Computed values

1. Cs$_{2}$TiF$_{6}$ (No. 164): GGA-PBE crystallographic density D$_{x}$ 3.974 g/cc, mean nearest-neighbor separation 2.184 Å, lattice constant a 6.304 Å, cell parameter along the c axis 5.192 Å, average Cs-site bond length (12 nearest neighbors) 3.261 Å; vs measured: density = 4.1 g/cm³, a = 6.213, c = 5.004 Å (295 K, diffraction)
2. SnCd$_{2}$S$_{3}$ (No. 139): GGA-PBE crystallographic density D$_{x}$ 5.523 g/cc, mean nearest-neighbor separation 2.726 Å, lattice constant a 3.983 Å, cell parameter along the c axis 16.66 Å, average S-site bond length (6 nearest neighbors) 2.804 Å
3. HgNSe$_{3}$ (No. 12): PBE+D3(BJ) crystallographic density D$_{x}$ 6.990 g/cc, mean nearest-neighbor separation 2.055 Å, lattice constant a 6.149 Å, lattice parameter b 10.73 Å, cell parameter along the c axis 6.736 Å, β angle of the conventional unit cell 105.1 °
4. CdSiSe$_{2}$ (No. 187): rev-vdW-DF2 crystallographic density D$_{x}$ 4.709 g/cc, mean nearest-neighbor separation 2.531 Å, lattice constant a 4.397 Å, cell parameter along the c axis 12.57 Å, avg. 1NN shell distance (Se site) 2.515 Å
5. SiO2 (P213): LDA crystallographic density D$_{x}$ 2.307 g/cc, mean nearest-neighbor separation 1.614 Å; vs measured: SiO2 (amorphous): density = 2.27 g/cm³ (300 K)
6. ordered TiGe$_{0.5}$Si$_{1.5}$ (No. 39): r²SCAN crystallographic density D$_{x}$ 4.787 g/cc, mean nearest-neighbor separation 2.618 Å, lattice constant a 9.151 Å, lattice parameter b 4.577 Å, cell parameter along the c axis 8.369 Å, average Ti-site bond length (10 nearest neighbors) 2.711 Å
7. Sn (No. 74): GGA-PBE crystallographic density D$_{x}$ 6.949 g/cc, mean nearest-neighbor separation 3.077 Å, lattice constant a 5.745 Å, lattice parameter b 6.116 Å, cell parameter along the c axis 3.229 Å, minimum distance from Sn to any other atom 3.077 Å; vs measured: Sn (β (white), I41/amd): density = 7290 kg/m³ (293 K)
8. cubic perovskite KFeF$_{3}$: GGA-PBE (remark: not the ground state) crystallographic density D$_{x}$ 3.508 g/cc, mean nearest-neighbor separation 2.252 Å, lattice constant a 4.159 Å, average Fe-site bond length (6 nearest neighbors) 2.079 Å; vs measured: a = 4.12 Å (perovskite)
9. InScAlN3 (P21): GGA-PBEsol crystallographic density D$_{x}$ 4.814 g/cc, mean nearest-neighbor separation 1.971 Å, lattice constant a 5.873 Å, lattice parameter b 5.273 Å, cell parameter along the c axis 5.875 Å, β angle of the conventional unit cell 119.8 °
10. Ag (Fm-3m): GGA-PBEsol crystallographic density D$_{x}$ 10.78 g/cc, mean nearest-neighbor separation 2.865 Å, lattice constant a 4.051 Å, average Ag-site bond length (12 nearest neighbors) 2.865 Å; vs measured: density = 10524 kg/m³ (293 K), a = 4.086 Å (fcc, 298 K)
11. PdPt$_{2}$ (No. 71): GGA-PBEsol crystallographic density D$_{x}$ 18.55 g/cc, mean nearest-neighbor separation 2.753 Å, lattice constant a 2.753 Å, lattice parameter b 3.907 Å, cell parameter along the c axis 8.268 Å, average Pt-site bond length (12 nearest neighbors) 2.757 Å
12. SnZn3O4 (P3m1): GGA-PBEsol crystallographic density D$_{x}$ 5.958 g/cc, mean nearest-neighbor separation 2.006 Å, lattice constant a 3.275 Å, cell parameter along the c axis 11.37 Å, average Sn-site bond length (4 nearest neighbors) 2.314 Å
13. K$_{2}$SeBr$_{6}$ (No. 225), uniaxial strain ∥ [110]: -2%: LDA crystallographic density D$_{x}$ 4.147 g/cc, mean nearest-neighbor separation 2.755 Å, minimum distance from Se to its nearest neighbors 2.540 Å, d$_{max}$ from Se to its first coordination shell 2.548 Å, mean lateral strain ε$_{lat}$ 0.589 %
14. PbCaZr$_{2}$O$_{6}$ (No. 121): r²SCAN crystallographic density D$_{x}$ 6.397 g/cc, mean nearest-neighbor separation 2.186 Å, lattice constant a 5.716 Å, cell parameter along the c axis 8.352 Å, average Pb-site bond length (8 nearest neighbors) 2.763 Å
15. Mg2GeSiO6 (R3): r²SCAN crystallographic density D$_{x}$ 4.417 g/cc, mean nearest-neighbor separation 1.847 Å, lattice constant a 4.842 Å, cell parameter along the c axis 13.62 Å, average Mg-site bond length (3 nearest neighbors) 2.007 Å
16. Ni$_{2}$LiAg$_{3}$H$_{4}$ (No. 38): GGA-PBEsol crystallographic density D$_{x}$ 7.729 g/cc, mean nearest-neighbor separation 1.783 Å, lattice constant a 4.317 Å, lattice parameter b 4.314 Å, cell parameter along the c axis 10.43 Å, average Ni-site bond length (2 nearest neighbors) 1.584 Å
17. Pb$_{2}$FeNbO$_{6}$ (No. 225), opposite spins on successive (111) layers: GGA-PBEsol crystallographic density D$_{x}$ 8.670 g/cc, mean nearest-neighbor separation 2.148 Å; vs measured: PbNb0.5Fe0.5O3 (alloy, rhombohedral perovskite, R3m): density = 8.47 g/cm³ (ceramic, 298 K, X-ray density, X-ray diffraction)
18. CuCo$_{7}$ (No. 123): GGA-PBEsol crystallographic density D$_{x}$ 9.312 g/cc, mean nearest-neighbor separation 2.455 Å, lattice constant a 3.497 Å, cell parameter along the c axis 6.942 Å, average Cu-site bond length (12 nearest neighbors) 2.477 Å
19. SrTiZn$_{4}$Sb$_{4}$ (No. 10): GGA-PBEsol crystallographic density D$_{x}$ 6.590 g/cc, mean nearest-neighbor separation 2.765 Å, lattice constant a 6.658 Å, lattice parameter b 4.781 Å, cell parameter along the c axis 7.001 Å, β angle of the conventional unit cell 91.77 °
20. geikielite (MgTiO3) (R-3): GGA-PBE crystallographic density D$_{x}$ 3.797 g/cc, mean nearest-neighbor separation 1.913 Å, lattice constant a 5.096 Å, cell parameter along the c axis 14.02 Å, minimum distance from Ti to any other atom 1.875 Å; vs measured: density = 3.896 g/cm³ (geikielite, rhombohedral, X-ray), a = 5.054, c = 13.898 Å (diffraction)
21. Ag2GaAlS4 (Ama2): GGA-PBE crystallographic density D$_{x}$ 4.111 g/cc, mean nearest-neighbor separation 2.327 Å, lattice constant a 7.979 Å, lattice parameter b 8.124 Å, cell parameter along the c axis 10.98 Å
22. RhNiAl$_{2}$ (No. 12): GGA-PBEsol crystallographic density D$_{x}$ 6.869 g/cc, mean nearest-neighbor separation 2.502 Å, lattice constant a 8.002 Å, lattice parameter b 2.835 Å, cell parameter along the c axis 4.715 Å, β angle of the conventional unit cell 103.0 °
23. cubic Cs$_{3}$Sb (No. 225), uniaxial strain ∥ [110]: +2.4%: GGA-PBEsol crystallographic density D$_{x}$ 4.631 g/cc, mean nearest-neighbor separation 3.911 Å, minimum distance from Sb to its nearest neighbors 3.910 Å, d$_{max}$ from Sb to its first coordination shell 3.949 Å, mean lateral strain ε$_{lat}$ -0.712 %; vs measured: unstrained Cs3Sb (cubic, Fm-3m): density = 4.4 g/cm³
24. Pb$_{4}$C$_{3}$Ge (No. 156): rev-vdW-DF2 crystallographic density D$_{x}$ 8.864 g/cc, mean nearest-neighbor separation 2.374 Å, lattice constant a 3.895 Å, cell parameter along the c axis 13.37 Å, avg. 1NN shell distance (Pb site) 2.349 Å
25. Ba$_{2}$LaCu$_{2}$BiO$_{7}$ (No. 25): GGA-PBEsol crystallographic density D$_{x}$ 7.412 g/cc, mean nearest-neighbor separation 2.201 Å, lattice constant a 3.863 Å, cell parameter along the c axis 3.904 Å, average Bi-site bond length (4 nearest neighbors) 2.260 Å
26. AsSb (P4/mmm): GGA-PBEsol crystallographic density D$_{x}$ 6.706 g/cc, mean nearest-neighbor separation 2.838 Å, lattice constant a 2.929 Å, cell parameter along the c axis 5.677 Å, average As-site bond length (6 nearest neighbors) 2.899 Å; vs measured: AsSb (allemontite, R-3m): density = 6 g/cm³
27. Al$_{2}$Ru (No. 225): GGA-PBEsol crystallographic density D$_{x}$ 5.224 g/cc, mean nearest-neighbor separation 2.520 Å, lattice constant a 5.820 Å, average Ru-site bond length (8 nearest neighbors) 2.520 Å; vs measured: Al2Ru (Fddd): density = 6.206 g/cm³ (X-ray)
28. MgAu$_{3}$ (No. 65): GGA-PBE crystallographic density D$_{x}$ 14.41 g/cc, mean nearest-neighbor separation 2.901 Å, lattice constant a 5.802 Å, lattice parameter b 5.861 Å, cell parameter along the c axis 4.171 Å, average Au-site bond length (12 nearest neighbors) 2.927 Å
29. PtVGeSi (No. 6): GGA-PBEsol crystallographic density D$_{x}$ 9.732 g/cc, mean nearest-neighbor separation 2.460 Å, lattice constant a 5.701 Å, lattice parameter b 3.253 Å, cell parameter along the c axis 6.380 Å, β angle of the conventional unit cell 91.05 °
30. SrAu5 (P6/mmm): LDA crystallographic density D$_{x}$ 14.79 g/cc, mean nearest-neighbor separation 2.841 Å, lattice constant a 5.535 Å, cell parameter along the c axis 4.537 Å, average Sr-site bond length (18 nearest neighbors) 3.451 Å; vs measured: a = 5.627, c = 4.616 Å (diffraction)
31. GeSc2Te4 (Cccm): GGA-PBEsol crystallographic density D$_{x}$ 5.688 g/cc, mean nearest-neighbor separation 2.884 Å, lattice constant a 8.298 Å, lattice parameter b 11.56 Å, cell parameter along the c axis 8.194 Å
32. TiWSiGe (No. 25): GGA-PBEsol crystallographic density D$_{x}$ 9.286 g/cc, mean nearest-neighbor separation 2.607 Å, lattice constant a 3.057 Å, lattice parameter b 8.066 Å, cell parameter along the c axis 4.822 Å, average W-site bond length (12 nearest neighbors) 2.774 Å